DFT results

We ran HSE on Nb3In (space group Pm-3n) and found that its electronic density of states near the Fermi level (within about 0.4 eV) is 1.048 states/eV per atom.

When MgZnSiGeO6 (space group Cm) is calculated with vdW-DF2, the volume is 9.6 Å³/atom.

We ran WC on the (11-20) surface of SrCaNi3 (space group P3m1) (8.0 Å film) and found that its electronic density of states near the Fermi level (within about 0.2 eV) is 1.122 states/eV per atom.

We ran r²SCAN on MgVO3 (space group Cmcm) and found that its θD from the mean sound velocity is 489.4 K.

When Sr substituting for Ca in CaCu4In (space group F-43m) (1 in 4) is calculated with r²SCAN, the substitution energy is 0.66 eV.

In experiments on BaS2 (C2/c), the band gap is 2.72 eV (nanostructure, diffuse reflectance). We ran HSE06@PBE on barium disulfide (space group C2/c) and found that its calculated band-gap energy is 2.56 eV.

When Sc3Ir2Co (space group Cmmm) is calculated with GGA-PBEsol, the bulk modulus is 162 GPa.

When the Bi_Si defect (next to 7 Co and 1 Pt) in Co3Pt2NiSi3 (space group P3m1) (1 in 12) is calculated with r²SCAN, the electronic density of states near the Fermi level (within about 0.4 eV) is 0.561 states/eV per atom.

We ran BEEF-vdW on Nb2Mo2S3Se5 (space group P3m1) and found that its electronic density of states near the Fermi level (within about 0.4 eV) is 0.438 states/eV per atom.

We ran TM on Y3AsTe2 (space group P-3m1) and found that its electronic density of states near the Fermi level (within about 0.4 eV) is 0.491 states/eV per atom.

We ran r²SCAN on the Hf_Ti defect in Zr2TiGeO8 (space group C222) (1 in 4) (remark: doubtful) and found that its substitution energy is -1.35 eV.

We ran GW (G0W0 from r2SCAN) on the Ag_Bi defect in Bi2S3O12 (space group C2/c) (1 in 4) (remark: doubtful: a single step from semilocal orbitals may not be sound here) and found that its calculated widest band gap in the vicinity of the Fermi level is 3.885 eV.